Computed values

crystal  space group  system  experiment  theory  remark  result
indium gallium selenide (InGaSe2)  -  freestanding sheet  -  DFT-HSE06  -  computed min. direct gap 2.674 eV
SnGeSiN4  #6  -  -  PET-OMat-S+D3(BJ) (machine-learned potential)  -  G_VRH 62.62 GPa; Young's modulus (Voigt–Reuss–Hill average) 160.4 GPa; Poisson's ratio (Hill) 0.281; hardness (Vickers, empirical estimate) 9.456 GPa; polycrystalline P-wave velocity 6.334 km/s; aggregate shear-wave velocity VS 3.496 km/s
platinum sulfide (PtS2)  -  freestanding sheet  -  LDA (VWN)  -  computed min. direct gap 1.796 eV
zinc telluride (ZnTe)  #186  +1% uniaxial deformation along [0001], cell otherwise fixed  unstrained ZnTe (F-43m): band gap 2.39 eV (2 K)  DFT-PBEsol  -  computed min. direct gap 1.220 eV
Sc2Ge2Te5  P-3m1  -0.8% biaxial strain in the (10-10) plane  -  rev-vdW-DF2  -  unit-cell parameter c 16.92 angstrom; mass per unit volume 5.713 g/cc; mean nearest-neighbor separation 2.908 angstrom; min. Ge–1NN distance 2.954 angstrom; longest Ge–X distance (X = first-shell neighbor) 2.989 angstrom; (10-10) out-of-plane strain 0.427 %
Zr-Zn-Al compound ZrZn2Al  #123  -  -  MACE-MPA-0 (machine-learned potential)  -  C44 89.85 GPa; Poisson's ratio (Hill) 0.234; polycrystalline P-wave velocity 6.038 km/s; aggregate shear-wave velocity VS 3.559 km/s; θD^el 458.4 K
cadmium tin bromide (CdSnBr4)  #12  -  -  rev-vdW-DF2  -  mass per unit volume 4.811 g/cc; mean nearest-neighbor separation 2.846 angstrom; a-axis lattice constant 12.82 angstrom; lattice parameter b 4.128 angstrom; unit-cell parameter c 7.323 angstrom; β angle of the conventional unit cell 101.3 °
gallium arsenide (GaAs)  -  +3% uniaxial strain parallel to [110]  unstrained GaAs (F-43m): highest zone-centre phonon 267.5 cm⁻¹ (zone-centre TO phonon)  DFT (LDA)  without LO-TO splitting  maximum zone-center phonon frequency (no LO-TO splitting) 273 1/cm
Cu2O  Pn-3m  +2.4% biaxial strain in the (111) plane, other dimensions held  -  PET-OMAD-S (machine-learned potential)  -  elastic strain energy 10.85 meV/atom; average in-plane stress (σxx + σyy)/2 (tensile > 0) 5.420 GPa
calcium bismuth tantalum oxide (Ca2BiTaO6)  #25  -  -  DFT-PBEsol  doubtful  reciprocal of the direction-averaged inverse hole effective mass 1.099 m_0
AsGa2AlN4  #115  under 3 GPa  -  DFT-PBEsol  -  cell volume per atom 11.9 Å^3/atom
orthorhombic WP  -  under 12 GPa  -  r2SCAN+SOC  -  density of electronic states g(E) within roughly 0.2 eV on either side of the Fermi level 0.362 states/eV per atom
Sc5InN5Sb  #156  -  -  rVV10  -  mass per unit volume 4.328 g/cc; mean nearest-neighbor separation 2.172 angstrom; a-axis lattice constant 3.556 angstrom; unit-cell parameter c 18.62 angstrom; average distance from the Sc site to the atoms in its nearest-neighbour shell 2.113 angstrom
Ti3Se4Te2  #164  -  -  PBE+D3(BJ)  -  mass per unit volume 6.037 g/cc; mean nearest-neighbor separation 2.611 angstrom; a-axis lattice constant 3.539 angstrom; unit-cell parameter c 18.12 angstrom; Ti-site bond length averaged over the 6 nearest neighbours 2.612 angstrom
gallium aluminum phosphide (Ga5AlP6)  #146  -  -  DFT-PBE  -  mass per unit volume 3.722 g/cc; mean nearest-neighbor separation 2.381 angstrom; a-axis lattice constant 6.725 angstrom; unit-cell parameter c 19.18 angstrom; P-site bond length averaged over the 4 nearest neighbours 2.384 angstrom
wurtzite ZnS  #186  -  shear modulus 33.3 GPa (single crystal), Young's modulus 87.3 GPa (single crystal), C11 122 GPa (single crystal, ultrasonic), C12 60 GPa (single crystal, ultrasonic), C13 50.9 GPa, C33 138 GPa (single crystal, ultrasonic)  PET-MAD-S 1.6 (machine-learned potential)  -  G_VRH 33.11 GPa; Young's modulus (Voigt–Reuss–Hill average) 86.65 GPa; C11 122.0 GPa; C12 56.35 GPa; C13 45.04 GPa; C33 142.5 GPa
tin silicide (SnSi7)  #215  -  -  GFN1-xTB (tight binding)  -  G_VRH 39.69 GPa; Young's modulus (Voigt–Reuss–Hill average) 103.1 GPa; C11 124.7 GPa; C12 65.47 GPa; C44 48.31 GPa
ZnHgSSe  Pmm2  -  -  PBE+D3(BJ)  doubtful: the gap is so narrow that the bands may be crossed or inverted  computed VBM–CBM gap 0.14 eV
titanium silicide (TiSi)  #65  relaxed from Cmmm  -  PET-OMat-S (machine-learned potential)  -  total energy with respect to the Pnma structure 230.1 meV/atom
zirconium tin chloride (ZrSnCl8)  #3  -  -  DFT (LDA)  doubtful: it includes the strain energy of another functional's geometry  formation energy from the elements -1.56 eV/atom
manganese oxide (MnO2)  #102  -  MnO2 (P42/mnm): volume 9.24 Å³/atom (diffraction)  DFT-PBE  -  cell volume per atom 9.4 Å^3/atom
Mn2NCl  #156  -  -  PET-OMat-S (machine-learned potential)  without LO-TO splitting  maximum zone-center phonon frequency (no LO-TO splitting) 622 1/cm
magnesium zinc fluoride (Mg3ZnF8)  #44  -  -  DFT-HSE06  -  computed VBM–CBM gap 7.87 eV
HfSc4GeSi2O14  #8  same cell size and shape as In4HfGeSi2O14  -  DFT-HSE06  -  computed min. direct gap 6.157 eV
copper indium sulfide (CuInS2)  #166  -  CuInS2 (chalcopyrite, I-42d): band gap 1.53 eV (single crystal, 300 K, spectroscopic ellipsometry)  revTPSS  -  computed VBM–CBM gap 0.00 eV
Hg2ClI  #107  -  -  rev-vdW-DF2  -  lowest ω_opt(Γ) (< 0 if imaginary) 31.03 1/cm
tetragonal TiBaO3  #99  -  smallest direct gap 3.13 eV (tetragonal, single crystal, 298 K, from k^2 extrapolation, optical absorption edge)  GW (G₀W₀@PBEsol)  -  computed min. direct gap 3.939 eV
tantalum niobium oxide (TaNbO5)  #6  under 4 GPa  -  DFT-PBE  -  cell volume per atom 13.8 Å^3/atom
manganese nickel telluride (MnNiTe2)  #166  -  -  optB88-vdW  doubtful  magnetic moment 0.80 μB/atom
Nb4CN3  #65  -  -  LAK  -  computed VBM–CBM gap 0.00 eV
Co-Cu-Al compound CoCuAl2  #99  -  -  MACE-MPA-0 (machine-learned potential)  without LO-TO splitting  maximum zone-center phonon frequency (no LO-TO splitting) 319 1/cm
wurtzite AlP  -  -  -  GFN1-xTB (tight binding)  -  cell volume per atom 21.5 Å^3/atom